Simulation summary

Within mBJ, GeSi2 in Cm (remark: doubtful) is found to have a mean electron effective mass of 0.32 m_e.

Within PBE+D3(BJ), In2SbI in P63mc ((0001)-plane biaxial strain: -1%) is found to have a strain normal to the (0001) plane of 0.591 %.

Within DFT (PBE), hexagonal ZnSe ((0001)-plane biaxial strain: -2%) is found to have a volume of 22.9 Å³/atom. In experiments on unstrained ZnSe (P63mc), the volume is 22.39 Å³/atom (diffraction).

Within DFT (PBEsol), LiAgAuSn in F-43m is found to have a volume of 17.5 Å³/atom.

Within DFT (PBE), NaCuPdH4 in I-4m2 is found to have a formation energy of 0.05 eV/atom.

TiNi in P4/nmm (+3% biaxial strain in the (001) plane) was studied in DFT (PBEsol), where its strain normal to the (001) plane equals -2.652 %.

Within DFT (PBE), YSc2GaN4 in Cm is found to have a hole mass (harmonic mean over directions) of 0.650 m_e.

CuBiPCl in Pmn21 was studied in r2SCAN meta-GGA, where its calculated smallest direct gap equals 0.945 eV.

V3Co in Pm-3n was studied in WC (remark: doubtful), where its density of states within about 0.2 eV of the Fermi level equals 0.758 states/eV per atom.

Within DFT (PBE), CaZnRh4O8 in F-43m is found to have a calculated smallest direct gap of 0.883 eV.

ScAlAs2 in R-3m was studied in PW91, where its calculated band gap equals 0.00 eV.

PbZrO2Se in P4/mmm (at 20 GPa) was studied in r2SCAN meta-GGA (remark: doubtful: the cells may differ in a second way, such as a distortion that only some of them made, so their differences needn't come from the stated change), where its hole mass (harmonic mean over directions) equals 0.130 m_e.

Within DFT (PBE), Hf2GeSiO8 in P3m1 is found to have a mean electron effective mass of 0.60 m_e.

Cu2InScO4 in P-31m was studied in GLLB-SC, where its hole mass (harmonic mean over directions) equals 2.518 m_e.

In2Ga3AlSb6 in P3m1 was studied in rev-vdW-DF2, where its formation energy equals -0.08 eV/atom.

LaPd2 in P6/mmm (-1% biaxial strain in the (0001) plane) was studied in DFT (PBE) (remark: doubtful), where its energy relative to the unstrained cell equals 2.779 meV/atom.

MgCdScGa3O8 in R3m was studied in WC (remark: doubtful: it includes the strain energy of another functional's geometry), where its formation energy equals -2.22 eV/atom.

Within DFT (PBE), MgRuAs2 in R3m is found to have a volume of 23.8 Å³/atom.

Sn4Se3S in Pm-3m (+3.6% biaxial strain in (111), no Poisson relaxation) was studied in SevenNet-0 (machine-learned potential), where its energy relative to the unstrained cell equals 20.99 meV/atom and its mean in-plane stress, positive in tension equals 3.142 GPa.

A 2D sheet of VAsBr (+2% in-plane biaxial strain) was studied in SevenNet-0 (machine-learned potential), where its energy relative to the unstrained cell equals 7.447 meV/atom and its mean in-plane stress, positive in tension equals 1.833 N/m.

Mo2SSe2Te in P3m1 ((0001)-plane biaxial strain: -1.6%) was studied in PBE+D3(BJ), where its lowest optical phonon at the zone centre (negative if imaginary) equals 32.24 cm⁻¹.

GaGeSbSe4 in I-4m2 (at 6 GPa) was studied in DFT-LDA, where its change in volume equals -7.582 %.

Pb4S3Se in R-3m was studied in PBE0, where its calculated band gap equals 1.24 eV.

bcc Pt was studied in PBE+SOC (remark: doubtful: it includes the strain energy of another functional's geometry), where its energy relative to the fcc structure equals 108.2 meV/atom.

Within SevenNet-0 (machine-learned potential), Ba2LaNbO6 in C2/m ((010)-plane biaxial strain: -0.8%) is found to have an energy relative to the unstrained cell of 1.363 meV/atom and a mean in-plane stress, positive in tension of -1.674 GPa.

Within HSE06@PBE, a 2D sheet of Hf4Se3S5 (+2.4% in-plane biaxial strain) is found to have a calculated band gap of 1.86 eV.

NdPd2Si2 in I4/mmm ((001)-plane biaxial strain: +2.4%) was studied in DFT (PBEsol), where its strain normal to the (001) plane equals -2.861 %.

NaBiRu2O6 in P4mm was studied in DFT (PBE), where its density of states within about 0.2 eV of the Fermi level equals 0.529 states/eV per atom.

Within DFT (PBEsol), CaSrZr2O6 in P4/mmm is found to have a density of 4.832 g/cm³, a mean distance to the nearest neighbour of 2.228 Å, a lattice constant a of 5.823 Å, a lattice constant c of 4.117 Å and a mean distance from the Zr site to its 6 nearest neighbours of 2.059 Å.

Within r2SCAN meta-GGA, half-Heusler TiNiSi (-3.6% biaxial strain in (110), no Poisson relaxation) is found to have a calculated smallest direct gap of 1.373 eV.

layered LiCoO2 in R-3m (+3% uniaxial strain along [0001]) was studied in DFT (PBEsol) (remark: without LO-TO splitting), where its highest zone-center phonon frequency equals 578 cm-1. Measurements on unstrained LiCoO2 (R-3m) find a highest zone-centre phonon of 594 cm⁻¹ (powder, Raman mapping).

Within PET-OMAD-S (machine-learned potential), Ga7AlP3As5 in Cm (+3% uniaxial strain along [001], other dimensions held) is found to have an energy relative to the unstrained cell of 7.662 meV/atom and a uniaxial stress, positive in tension of 3.682 GPa.